Measurements on Ca5I2O12 (phase not stated) find a formation enthalpy of -915 kcal/mol. When Ca5I2O12 (P1, No. 1) is calculated with PBE, the ΔE_f is -1.86 eV per atom.
We ran r2SCAN+rVV10 on PbBe4O5 (P-421m) and found that its ΔE_f is -2.56 eV per atom.
When Cs3Ag3BiAs (R3m) is calculated with r2SCAN+rVV10, the ΔE_f is -0.38 eV per atom.
We ran r2SCAN+rVV10 on Zn3MoN4 (I-42m, No. 121) and found that its ΔE_f is -0.38 eV per atom.
When delafossite AgCrO2 (R-3m) is calculated with r2SCAN, the ΔE_f is -1.67 eV per atom.
Experimentally, CrO2 (P42/mnm) has a formation enthalpy of -598 kJ/mol (298 K). When CrO2 (Pbcn, No. 60) is calculated with r2SCAN, the ΔE_f is -2.15 eV per atom.
When CsPbI3 (Pnma) is measured, the formation enthalpy is -538.9 kJ/mol (solution calorimetry in DMSO). When alpha-CsPbI3 (Pm-3m) is calculated with rev-vdW-DF2, the ΔE_f is -0.99 eV per atom.
When Li2Mn(NH2)N (P-421m, No. 113) is calculated with r2SCAN+rVV10, the ΔE_f is -0.56 eV per atom.